First-principles data

According to PET-OMat-S (machine-learned potential), monoclinic Cd3Zn2S3Se2 (space group Cm) has a formation enthalpy of -0.68 eV/atom. At the LDA level, tetragonal PbCu2O2 (space group I41/amd) (remark: doubtful: it includes the strain energy of another functional's geometry) shows a formation enthalpy of -0.72 eV/atom. At the PBE+U level, BaMn6CoO12 (space group R-3) shows a formation enthalpy of -2.01 eV/atom. According to PBEsol, orthorhombic HfVSiGe (space group Pmm2) has a formation enthalpy of -0.33 eV/atom. At the r2SCAN+rVV10 level, rhombohedral In2GaAlS6 (space group R3) (R3 order with 12% unlike pairs) (remark: doubtful: it includes the strain energy of another functional's geometry) shows a formation enthalpy of -0.90 eV/atom. According to PBE+U, monoclinic NaFeSe2O8 (space group C2/m) has a formation enthalpy of -1.43 eV/atom. At the PBE+U level, monoclinic Cu5CoSbO6 (space group Cc) shows a formation enthalpy of -1.07 eV/atom. According to LDA, hexagonal MgGa5 (space group P-6m2) has a formation enthalpy of 0.05 eV/atom. At the PBE level, monoclinic TiSiN2O (space group Cm) shows a formation enthalpy of -1.70 eV/atom. At the PBEsol level, Ba2HfNbO6 (space group P4/mmm) shows a formation enthalpy of -3.16 eV/atom. At the PET-OMat-S (machine-learned potential) level, W2B (space group Pbcn) shows a formation enthalpy of -0.10 eV/atom. Experimentally, W2B (tetragonal C16 CuAl2-type, I4/mcm) has a formation enthalpy of -65.3 kJ/mol (298 K). At the PET-MAD-S 1.6 (machine-learned potential) level, a two-dimensional (2D) nanosheet of ZrSeTe shows a formation enthalpy of -1.16 eV/atom. According to PBEsol, monoclinic Ga2BiAlO6 (space group Cm) has a formation enthalpy of -1.91 eV/atom. At the SevenNet-l3i5 (machine-learned potential) level, rutile-type ZrO2 shows a formation enthalpy of -3.29 eV/atom. In the lab, ZrO2 (phase not stated) shows a formation enthalpy of -1097.5 kJ/mol (single crystal, 298.15 K, combustion calorimetry). According to PBE, trigonal K2Pb2CS (space group P3m1) has a formation enthalpy of 0.23 eV/atom. According to SCAN, orthorhombic MnNbO4 (space group Cmmm) (remark: not the ground state; doubtful: it includes the strain energy of another functional's geometry) has a formation enthalpy of -2.49 eV/atom. At the r2SCAN level, rhombohedral AgScF4 (space group R-3m) shows a formation enthalpy of -3.19 eV/atom. At the MACE-MPA-0 (machine-learned potential) level, hexagonal La2O3 (space group P6/mmm) shows a formation enthalpy of -3.36 eV/atom. When La2O3 (hexagonal, P-3m1) is measured, the formation enthalpy is -428.7 kcal/mol (298.15 K). At the PBE level, Sr2MoReO6 (space group Fm-3m) (remark: doubtful: it includes the strain energy of another functional's geometry) shows a formation enthalpy of -2.20 eV/atom. At the PBE level, NaBaGaF6 (space group P312) shows a formation enthalpy of -3.12 eV/atom. According to r2SCAN, NaBiZr2O6 (space group P4mm) has a formation enthalpy of -2.81 eV/atom. According to rev-vdW-DF2, trigonal InGaSbBr (space group P3m1) has a formation enthalpy of -0.21 eV/atom. According to r2SCAN, InGa2As3 (space group Pm) (Pm order with 44% unlike pairs) has a formation enthalpy of -0.41 eV/atom. According to r2SCAN+rVV10, trigonal GeBi3SbTe7 (space group P3m1) (remark: doubtful: it includes the strain energy of another functional's geometry) has a formation enthalpy of -0.20 eV/atom. According to PET-OMAD-S+D3(BJ) (machine-learned potential), orthorhombic ordered Sr0.75Ca0.25Se (space group Cmmm) has a formation enthalpy of -2.12 eV/atom. At the PBE level, LiAlHf2O6 (space group Pmm2) shows a formation enthalpy of -2.90 eV/atom. According to PBE, Ga4AsPSb2 (space group Pm) has a formation enthalpy of -0.24 eV/atom. At the r2SCAN level, α-quartz SiO2 (space group P3221) shows a formation enthalpy of -2.94 eV/atom. As measured, it has a formation enthalpy of -910.9 kJ/mol (298 K, Kubaschewski thermochemical tables). At the PW91 level, hexagonal SnSi2 (space group P6/mmm) shows a formation enthalpy of 0.46 eV/atom. According to rev-vdW-DF2, trigonal Sn2Si6C5Ge3 (space group P3m1) has a formation enthalpy of 0.27 eV/atom. At the PBE level, cubic La6Mn6Si17 (space group I-43m) shows a formation enthalpy of -0.06 eV/atom. At the PBE level, trigonal AgCuIn (space group P3m1) shows a formation enthalpy of 0.09 eV/atom.